Computed values

## B20 chromium monogermanide, at 6 GPa
HSE06 results
calculated band gap E$_g$: 0.00 eV

## tetragonal LaVO4 (I41/amd), +2% uniaxial strain along [100]
optB88-vdW results
calculated band gap E$_g$: 3.03 eV
measured: unstrained LaVO4 (monoclinic monazite, P21/c): band gap = 3.5 eV (powder)

## HfTaV$_2$O$_6$ (R3), at 5 GPa
HSE06 results
calculated band gap E$_g$: 0.00 eV

## Mg2SeTe (Pmn21), Pm order with 50% unlike pairs
DD-RSH-CAM results
remark: doubtful: a label or description may not fit the structure that was computed
calculated band gap E$_g$: 3.27 eV